First-principles data

With r2SCAN+D3(BJ), we obtain for ordered ZnS₀.₈Te₀.₂ (100) [I4̄m2, No. 119] (3.9 Å film) (remark: doubtful: the cells may differ in a second way, such as a distortion that only some of them made, so their differences needn't come from the stated change) an EA of 2.93 eV. Calculations on a nanosheet of ScSbSeTe₂ [R3m, No. 160] (1 layer) with DFT-LDA (remark: doubtful) yield an EA of 5.12 eV. With PBE+D3, we obtain for the (110) surface of cubic CsO4Cl [F-43m] (11.4 Å film) (remark: doubtful: the cells may differ in a second way, such as a distortion that only some of them made, so their differences needn't come from the stated change) an EA of 1.70 eV. With HSE06@PBE, we obtain for a sheet of InSe [R3m] (2 layers) an EA of 4.32 eV. In the lab, InSe (layered, R3m) shows an electron affinity of 4.45 eV (few layers).